Within HSE06, Al3PAs2 in P3m1 (+2% uniaxial strain along [1-100]) is found to have a calculated band gap of 1.99 eV.
Cu4Si2Te5S in Cm was studied in PET-OMat-S (machine-learned potential), where its volume equals 24.9 A^3/atom.
Cu2InGaSe4 (copper indium gallium selenide) in I-42m was studied in r2SCAN, where its crystal density equals 5.632 g/cc, its avg. NN distance rNN equals 2.441 angstrom, its unit-cell edge length a equals 5.709 angstrom, its c lattice constant equals 11.36 angstrom and its mean separation ⟨d⟩ between selenium and its 4 closest neighbors equals 2.471 angstrom.
Within PBEsol, IrGe (iridium germanide) in P2_13 (lattice fixed to that of CoGe) is found to have a calculated band gap of 0.00 eV. Experiment gives unstrained IrGe (Pnma) a band gap of 0 eV (a metal, no gap).
ScCu4Ga intermetallic in F-43m was studied in HSE06, where its volume equals 14.0 A^3/atom.
Within HSE06, Sc3Se2S2 in C2/m (ε_biax = +2% in the (001) plane) is found to have an average DOS within approximately ±0.2 eV of the Fermi level of 0.240 states/eV per atom, an energy relative to the unstrained structure of 7.853 meV atom⁻¹ and a mean biaxial stress (tension positive) of 2.861 GPa.
Sn3Ge11 (tin germanide) in R3m was studied in r2SCAN, where its heat of formation equals 0.05 eV per atom.
Within optB88-vdW, Ba3Sn2S7 (barium tin sulfide) in I4/mmm is found to have a volume of 27.9 A^3/atom. Experimentally, Ba3Sn2S7 (P21/c) has a volume of 28.70 Å³/atom (diffraction).
Within LDA+SOC, TaFeNiAl intermetallic in F-43m is found to have an average DOS within approximately ±0.2 eV of the Fermi level of 0.961 states/eV per atom and a largest single-site spin moment (m_max) of 0.000 Bohr magnetons.
Sr2FeH6 (strontium iron hydride) in Fm-3m was studied in PBEsol, where its volume equals 11.0 A^3/atom.
HgZn3Se4 (mercury zinc selenide) in P3m1 was studied in LDA, where its volume equals 23.3 A^3/atom.
Within PET-MAD-S 1.6 (machine-learned potential), Ba2Cu3S5 (barium copper sulfide) in Cmmm (ε_biax = +3% in the (001) plane) is found to have an energy relative to the unstrained structure of 19.88 meV atom⁻¹ and a mean biaxial stress (tension positive) of 4.100 GPa.
Within r2SCAN, ZnInGaHfN4 in Pm (remark: doubtful: two programs disagree under PBEsol) is found to have a heat of formation of -0.65 eV per atom.
Within r2SCAN, CaMgAu2 intermetallic in C2/m is found to have an average DOS within approximately ±0.4 eV of the Fermi level of 0.420 states/eV per atom.
α-WP2 (+1.8% shear, axes [100] and [010]) was studied in HSE06, where its calculated band gap equals 0.00 eV. As measured, unstrained WP2 (Cmc21) has a band gap of 0 eV (a metal, no gap).
P2SSe2 in R-3m was studied in LDA, where its heat of formation equals -0.12 eV per atom.
Cs3SeO4F in P-43m (on the lattice of Cs3TeO4F) was studied in r2SCAN, where its calculated lowest direct bandgap equals 4.634 eV.
InCl2I in C2/m was studied in CAM-B3LYP, where its calculated band gap equals 6.26 eV.
Within PET-MAD-S 1.6 (machine-learned potential), SnGe6C in Pm is found to have a heat of formation of 0.35 eV per atom.
MoRu3 in I4/mmm was studied in SCAN+rVV10, where its average DOS within approximately ±0.2 eV of the Fermi level equals 0.822 states/eV per atom and its average band velocity magnitude at EF equals 5.257 10⁵ m/s.
Within GAM, KAg3ZrSe4 (potassium silver zirconium selenide) in P-43m is found to have a heat of formation of -0.60 eV per atom.
Within r2SCAN, ZnAlGaSe4 in I-4 is found to have an effective mass of electrons of 0.20 m_e.
Within HSEsol, Ga4AlAsBi4 in R3m (lattice fixed to that of Ga4AlAsSb4) is found to have a calculated band gap of 0.00 eV.
Within WC, AgAlS2 in P3m1 (-1.5% biaxial strain in the (0001) plane) is found to have an energy relative to the unstrained structure of 4.002 meV atom⁻¹ and a mean biaxial stress (tension positive) of -2.437 GPa.
InGa2AlP4 (indium gallium aluminum phosphide) in P-42m (ε_biax = +1% in the (001) plane) was studied in PET-OMAD-S+D3(BJ) (machine-learned potential), where its energy relative to the unstrained structure equals 1.348 meV atom⁻¹ and its mean biaxial stress (tension positive) equals 1.028 GPa.
Al5P2As3 in C2 was studied in SevenNet-0 (machine-learned potential) (remark: without LO-TO splitting), where its highest optical phonon frequency at Γ equals 391 cm-1.
Within r2SCAN, Al4PN3 in Pm-3m is found to have a calculated band gap of 1.20 eV.
wurtzite BeS in P63mc was studied in HSE03, where its calculated band gap equals 4.39 eV. As measured, BeS (F-43m) has a band gap of 5.5 eV.
Within r2SCAN+SOC, CsBaIrH6 (cesium barium iridium hydride) in F-43m is found to have a volume of 16.3 A^3/atom.
Ba4N2HBr in R-3m (-1.5% biaxial strain in the (0001) plane) was studied in HSE06, where its calculated lowest direct bandgap equals 2.065 eV.
RbZnAs in P4/nmm was studied in PBEsol, where its Voigt–Reuss–Hill shear modulus equals 16.41 GPa, its polycrystalline Young's modulus (Hill) equals 40.18 GPa, its C11 equals 64.92 GPa, its C12 equals 14.88 GPa, its C13 equals 13.49 GPa and its C33 equals 25.99 GPa.
Within r2SCAN, monoclinic InTaO4 (+0.5% [010] uniaxial strain) is found to have a longest Ta–X distance (X = first-shell neighbor) of 2.130 angstrom and an average transverse strain of -0.159 %.